{"compound": "Ga₄Ta₂Y", "space_group": "I4/mmm", "method": "DFT-PBEsol", "DOS within ~0.2 eV of E_F [states/eV per atom]": 0.405}
{"compound": "MgZr3N", "space_group": "Pmmm", "system": "-3.6% uniaxial strain along [100]", "method": "MN15-L", "DOS within ~0.2 eV of E_F [states/eV per atom]": 0.643}
{"compound": "ZnMg₄S₃Se₂", "space_group": "R3m", "system": "under biaxial strain of +1% in the (0001) plane", "method": "DFT-HSE06", "computed energy band gap [eV]": 3.23}
{"compound": "Rb₃KI₄Br₂Cl₂", "space_group": "P1", "method": "DFT-r2SCAN", "effective mass of electrons [mₑ]": 0.93}
{"compound": "Al₂CuPt₃", "space_group": "P4/mmm", "method": "DFT-HSE06", "DOS within ~0.2 eV of E_F [states/eV per atom]": 0.224}
{"compound": "La3SnN", "space_group": "Imm2", "method": "DFT-PBEsol", "remark": "without LO-TO splitting", "highest Γ-point phonon frequency [cm^-1]": 430}
{"compound": "Ba₂FrF₅", "space_group": "I4/mmm", "method": "DFT-r2SCAN", "remark": "doubtful", "harmonic mean of the directional hole effective masses [mₑ]": 3.948}
{"compound": "Cs3RbCu2P2", "space_group": "Pm", "system": "-2.4% biaxial strain in the (100) plane", "method": "DFT-PBEsol", "lowest optical-branch frequency at the BZ center (negative for an imaginary mode) [cm^-1]": 41.67}
{"compound": "InGaO3", "space_group": "R3c", "system": "+0.75% biaxial strain in the (0001) plane", "method": "DFT-PBEsol", "energy relative to the unstrained structure [meV/atom]": 1.495, "average in-plane normal stress (+ tensile, − compressive) [GPa]": 2.878}
{"compound": "GaTi₂N", "space_group": "P6₃/mmc", "method": "r2SCAN-L", "DOS within ~0.2 eV of E_F [states/eV per atom]": 0.422}
{"compound": "GaTaHfC", "space_group": "P3̄m1", "system": "under biaxial strain of +1% in the (112̄0) plane", "method": "PET-MAD-S 1.6 (machine-learned potential)", "mean atomic volume [Å^3/atom]": 15.4}
{"compound": "AlNi₂", "space_group": "Cmc2₁", "system": "P = 5 GPa", "method": "optB86b-vdW", "computed energy band gap [eV]": 0.00}
{"compound": "SO₂", "space_group": "Ama2", "method": "DFT-PBEsol", "lowest optical-branch frequency at the BZ center (negative for an imaginary mode) [cm^-1]": -83.86, "mean clamped-ion dielectric constant": 3.035, "long-wavelength index of refraction (isotropic average)": 1.742, "lab value": "SO2 (Aea2): refractive index 1.48 (film, at 670 nm, 85 K, two-angle laser interferometry)"}
{"compound": "InAlPSb", "space_group": "Cm", "method": "DFT-PBEsol", "Vickers hardness (empirical model) [GPa]": 4.553, "polycrystalline longitudinal elastic wave velocity v_l [km s⁻¹]": 4.677, "transverse wave speed c_T in a polycrystalline solid [km s⁻¹]": 2.566, "Debye temperature Θ_D from the average sound velocity [K]": 285.0}
{"compound": "BaHgAsH", "space_group": "P4/nmm", "method": "DFT-PBEsol", "lattice parameter along the a axis [Å]": 4.529, "unit-cell edge length c [Å]": 8.428, "ρ [g cm⁻³]": 7.949, "average nearest-neighbor distance [Å]": 2.714}
{"compound": "FeRh2In", "space_group": "R-3m", "system": "+1% biaxial strain in the (0001) plane", "method": "DFT-PBEsol", "remark": "not the ground state", "DOS within ~0.4 eV of E_F [states/eV per atom]": 0.931, "highest Gamma-point phonon wavenumber of the calculated cell [cm^-1]": 214.2, "max. atomic spin moment m_s [μB]": 3.321, "energy relative to the unstrained structure [meV/atom]": 3.026, "average in-plane normal stress (+ tensile, − compressive) [GPa]": 3.283}
{"compound": "AuYO₂", "space_group": "R3̄m", "method": "mBJ", "onset of the high-absorption region (α ≥ 10/μm) [eV]": 3.378, "R at 589 nm [%]": 15.50, "real part of the complex refractive index at 589 nm": 2.299, "imaginary refractive index (589 nm)": 0.000, "real part of the complex refractive index at 193 nm": 2.086, "imaginary refractive index (193 nm)": 0.657}
{"compound": "GaCdCuS₃", "space_group": "Cm", "system": "under biaxial strain of +3% in the (001) plane", "method": "DFT-HSE06", "mean atomic volume [Å^3/atom]": 21.5}
{"compound": "CdMg₃Te₄", "space_group": "P4̄m2", "method": "PBEsol+SOC", "computed energy band gap [eV]": 1.56, "lab value": "CdMg3Te4 (alloy, F-43m): band gap 2.8 eV (film)"}
{"compound": "HgNO₂", "space_group": "P2₁/c", "method": "DD-RSH-CAM+SOC", "computed energy band gap [eV]": 4.57}
{"compound": "alpha-GeSe", "system": "uniaxial ε_[010] = +1%, ε_⊥ = 0", "method": "DFT-PBEsol", "computed energy band gap [eV]": 0.86, "lab value": "unstrained GeSe (orthorhombic, Pnma): band gap 1.16 eV"}
{"compound": "Al₃InSbAs₃", "space_group": "P3m1", "method": "DFT (LDA)", "effective mass of electrons [mₑ]": 0.08}
{"compound": "CdAl4P4Te", "space_group": "R3m", "system": "+2% uniaxial strain along [11-20], other dimensions held", "method": "DFT-r2SCAN", "average nearest-neighbor distance [Å]": 2.430, "shortest center-to-vertex distance in the P coordination polyhedron [Å]": 2.392, "maximum first-shell P–neighbour separation r_max [Å]": 2.496}
{"compound": "Ba2Rh", "space_group": "P63mc", "method": "DFT-r2SCAN", "e-ph resistivity at 300 K (I ∥ ab) [μΩ·cm]": 80.62, "300 K lattice-scattering resistivity along c [μΩ·cm]": 50.40, "electron-phonon coupling strength λ": 0.363, "electron mean free path at 300 K [nm]": 5.079}
{"compound": "Zn₂Sc", "space_group": "P6̄2m", "method": "SevenNet-0 (machine-learned potential)", "remark": "doubtful: it relaxed to a cell whose proportions differ from the given one's by over 8%", "lowest optical-branch frequency at the BZ center (negative for an imaginary mode) [cm^-1]": 62.49}
{"compound": "Zr4CoPd", "space_group": "P4/mmm", "method": "WC", "net magnetic moment μ [μB per atom]": 0.11}
{"compound": "Ge5SSe4", "space_group": "C2/m", "method": "PET-MAD-S 1.6 (machine-learned potential)", "remark": "without LO-TO splitting", "highest Γ-point phonon frequency [cm^-1]": 186}
{"compound": "CdGeAsSb", "space_group": "Cc", "method": "DFT-PBEsol", "formation energy from the elements [eV atom⁻¹]": 0.01}
{"compound": "Ca₄PCl₅", "space_group": "C2/m", "system": "-2% uniaxial strain parallel to [100]", "method": "DFT-PBEsol", "computed minimum direct band gap [eV]": 1.865}
{"compound": "MnCdTe₂", "space_group": "Pmm2", "method": "DFT-HSE06", "remark": "not the ground state; without LO-TO splitting", "highest Γ-point phonon frequency [cm^-1]": 199}
{"compound": "AlMn₂Ge", "space_group": "I4mm", "system": "+2% uniaxial strain parallel to [110]", "method": "DFT-r2SCAN", "lattice parameter along the a axis [Å]": 2.766, "unit-cell edge length c [Å]": 14.08, "ρ [g cm⁻³]": 6.460, "average nearest-neighbor distance [Å]": 2.417, "shortest center-to-vertex distance in the Mn coordination polyhedron [Å]": 2.324, "maximum first-shell Mn–neighbour separation r_max [Å]": 2.905}
{"compound": "TiMoSi", "space_group": "P4/nmm", "method": "DFT-PBEsol", "computed energy band gap [eV]": 0.00}